[DFT-PBE] rhombohedral CdHgSeTe in #160, +3% biaxial strain parallel to (0001): volume = 34.6 Å³ per atom
[rVV10] MoO3-II in #11, +1.6% strain along the [010] axis, no transverse cell relaxation (remark: without LO-TO splitting): highest zone-center phonon frequency = 992 cm⁻¹ [lab value: unstrained MoO3 (Pnma): highest zone-centre phonon 1000 cm⁻¹ (298 K, b_u Mo-O1 stretch, infrared spectroscopy)]
[DFT-r2SCAN] rhombohedral K2NaV3F12 in #166: net magnetic moment = 0.33 μB per atom
[DFT-HSE06] trigonal InGaAlAs3 in #156, cell parameters taken from InGaAlP3: calculated smallest direct gap = 1.408 eV
[DFT (LDA)] beta-SnSe, +1.6% strain along the [001] axis, no transverse cell relaxation (remark: doubtful): calculated smallest direct gap = 0.401 eV [lab value: unstrained SnSe (Pnma): smallest direct gap 1.3 eV (bulk)]
[DFT (LDA)] CaNTe3 in R-3: density of states within about 0.2 eV of the Fermi level = 0.256 states/eV per atom
[DFT-PBEsol] tetragonal MgAg6 in #139, +1% strain applied along the [100] axis: density of states within about 0.2 eV of the Fermi level = 0.282 states/eV per atom, energy relative to the unstrained cell = 0.239 meV/atom, uniaxial stress, positive in tension = 0.390 GPa
[DFT-PBEsol] cubic Pd2ZnBi in #225 (remark: without LO-TO splitting): highest zone-center phonon frequency = 125 cm⁻¹
[rev-vdW-DF2] trigonal CrPCl in #156, cell parameters taken from CrAsCl: largest spin moment on one atom = 2.230 μB
[SevenNet-0+D3(BJ) (machine-learned potential)] trigonal Te in P3121, +0.5% biaxial strain in the (10-10) plane (remark: doubtful; without LO-TO splitting): highest zone-center phonon frequency = 123 cm⁻¹ [lab value: unstrained Te (hexagonal (trigonal) tellurium, P3121): highest zone-centre phonon 141.1 cm⁻¹ (Raman)]
[DFT-r2SCAN] hexagonal MoSeTe in #186: mean electron effective mass = 0.50 electron masses
[AM05] defect chalcopyrite CdGa2Te4 in #82: volume = 32.2 Å³ per atom [lab value: volume 31.32 Å³/atom (diffraction)]
[DFT-PBEsol] rock-salt ZrN in Fm-3m, -3% biaxial strain in the (001) plane (remark: without LO-TO splitting): highest zone-center phonon frequency = 588 cm⁻¹
[MACE-MPA-0 (machine-learned potential)] tetragonal LaYAl2O6 in #123: lowest optical phonon at the zone centre (negative if imaginary) = -62.85 cm⁻¹
[EAM (force field)] trigonal TiCuAl in #156: elastic constant C44 = 28.69 GPa, Poisson's ratio (Hill average) = 0.336, longitudinal speed of sound in a polycrystal = 5.230 km/s, transverse speed of sound in a polycrystal = 2.600 km/s, elastic Debye temperature = 346.7 K
[GFN1-xTB (tight binding)] TiSSe, sheet, +1.2% uniaxial strain in its plane, at right angles to a shortest lattice vector: calculated smallest direct gap = 0.174 eV
[DFT-PBEsol] Fe3Ga3N4Cl4 in Imm2, +2.4% biaxial strain in the (001) plane: volume = 14.7 Å³ per atom
[DFT-PBEsol] rutile VO2, +2.25% biaxial strain parallel to (110): strain normal to the (110) plane = -0.829 %
[PBE+D4] 15R-ZnS (remark: doubtful: it includes the strain energy of another functional's geometry): formation energy = -0.94 eV per atom [lab value: ZnS (phase not stated): formation enthalpy -206 kJ/mol (298 K)]
[PET-OMat-S (machine-learned potential)] rhombohedral PbCdSeTe in #160, +0.8% strain applied along the [0001] axis: energy relative to the unstrained cell = 0.217 meV/atom, uniaxial stress, positive in tension = 0.292 GPa
[DFT-PBEsol] GeSn5N8 in R-3m: hole mass (harmonic mean over directions) = 0.790 m_e
[PET-MAD-S 1.6 (machine-learned potential)] PbS, sheet: lowest optical phonon at the zone centre (negative if imaginary) = 28.91 cm⁻¹
[LDA (VWN)] orthorhombic FePtPdNi in #47, at a pressure of 16 GPa: density of states within about 0.2 eV of the Fermi level = 0.943 states/eV per atom, mean Fermi velocity = 2.861 10⁵ m/s, spin polarisation near the Fermi level = -57.33 %, largest spin moment on one atom = 3.028 μB
[CHGNet 0.3.0+D3(BJ) (machine-learned potential)] cubic ordered AlSb0.25As0.75 in #215, +1.5% strain applied along the [001] axis: volume = 23.8 Å³ per atom